DFT results

Compound	Symmetry	Case	Functional	Remark	Calculated bandgap [eV]	experiment
HfSe3	P21/m	+2% uniaxial strain along [100]	rev-vdW-DF2	doubtful: the gap is so narrow that the bands may be crossed or inverted	0.11	unstrained HfSe3 (ZrSe3 type, P21/m): optical gap = 1.02 eV (diffuse reflectance spectroscopy)
Sr4CrFeO6	C2/m	-1.6% uniaxial strain along [001]	HSE06	-	1.72	-
Zr2TiS2Se4	P3m1	-	HSE03	-	0.39	-
FeAu3C6N6	P-31m	-	HSE06	doubtful: the run may have ended in a false, metastable or unconverged electronic or spin state	0.00	-
CuScF4	P-43m	at 4 GPa	HSE06	-	2.58	-
Ti7W6O30	P3	-	vdW-DF3-opt1	-	0.00	-
InGa3P2Sb2	Cmm2	-	r2SCAN+D3(BJ)	-	0.18	-
CS2	P42/mnm	+2.25% biaxial strain in the (001) plane, other dimensions held	HSE06+D3	-	4.17	-
C20H12As4S4	C2/c	-	r2SCAN+D3(BJ)-ATM	-	1.14	-
K2BiRuO6	Fm-3m	on the lattice of K2NbRuO6	PBEsol+DMFT	-	0.34	-
AgGaP2Se6	P-31c	-	evGW@r2SCAN	-	1.76	AgGaP2Se6 (β, trigonal): band gap = 1.91 eV
Sc5Ni	C2/m	at 4 GPa	BLYP	-	0.00	-
RhMgIn3	Pm-3m	-	HSE06	-	0.00	-
hcp Fe	P63/mmc	+1.2% shear strain between [11-20] and [1-100]	MN12-SX	-	0.00	unstrained Fe (Im-3m): band gap = 0 eV (a metal, no gap)
delta-HfN	-	-1.2% uniaxial strain along [111]	HSE06	-	0.00	unstrained HfN (Fm-3m): band gap = 0 eV (a metal, no gap)
WNi7	Fm-3m	+2.4% uniaxial strain along [111], other dimensions held	HSE06	-	0.00	-
W2TiMoTe8	P3m1	+0.8% uniaxial strain along [1-100]	LDA	-	0.00	-
TiVN2	R-3m	-2.25% biaxial strain in the (0001) plane, other dimensions held	TM	-	0.00	-
LaScAg2Cd2As4	P3m1	-	HSE06	-	0.99	-
Pb4SnSe3Te2	I4mm	-	HSE06	-	0.66	-
Ru6Pt6CuNi3	Fmm2	-	LDA	-	0.00	-
FeAu2In	Pmmm	-	PBEsol	-	0.00	-
CuSbS2	Pnma	at 3 GPa	optPBE-vdW	-	0.93	CuSbS2 (Pnma): optical gap = 1.5 eV (surface oxidised to antimony oxide, optical measurements)
Cu5BiO5	C2/m	-	HSE06	-	0.00	-
NaB6C	Amm2	+3% biaxial strain in the (001) plane	HSE06	-	2.29	-
BiNbO4	I41/a	on the lattice of BiVO4	HSE06	-	3.98	unstrained BiNbO4 (Pnna): band gap = 3.08 eV (powder, diffuse reflectance)
Ag2SnSe2Te	Cmc21	at 0.5 GPa	HSE06	-	0.86	-
HfNiAl	P-62m	-	PBEsol	-	0.00	-
NiAgSn2	P21/m	-3% uniaxial strain along [010]	HSE06	-	0.00	-
Na2PbI4	P2/m	-	B1WC	-	3.25	-
ScGeBiTe4	-	free-standing 2D crystal, +0.75% biaxial strain in its plane	GW (G0W0@PBEsol)	-	1.35	-
Cd2Zn2STe3	R3m	-	HSE06	-	0.94	-